1. Li2Ca2AsSb [P4mm, #99]: GGA-PBE ΔHf -0.65 eV/atom
2. PbCaZr2O6 [R3m, #160]: SevenNet-0 (machine-learned potential) ΔHf -2.81 eV/atom
3. In4P2AsSb [P-42m, #111]: MACE-MPA-0+D3(BJ) (machine-learned potential) (remark: without LO-TO splitting) highest-frequency Γ mode without LO–TO splitting 303 1/cm
4. Ge2ZrSnO6 [I4mm]: WC (remark: doubtful: it includes the strain energy of another functional's geometry) ΔHf -1.79 eV/atom
5. PtFe [Pm-3m], on the lattice of CoFe: EAM (force field) B0 385 GPa; vs experiment: PtFe (L1_0 tetragonal, P4/mmm): bulk modulus = 231 GPa (300 K, high-pressure synchrotron powder XRD)
6. CuZnO2 [P3m1, #156]: DFT-LDA average DOS within approximately ±0.2 eV of the Fermi level 0.609 states/eV per atom, ⟨vF⟩ 2.345 10⁵ m/s
7. CaGaScN2 [R3m, #160]: GGA-PBEsol calculated Eg 1.69 eV
8. CrAsSe4, isolated sheet: HSEsol (remark: doubtful: the k-mesh, or the interpolation on it, may be too coarse) maximum local spin moment 2.964 Bohr magnetons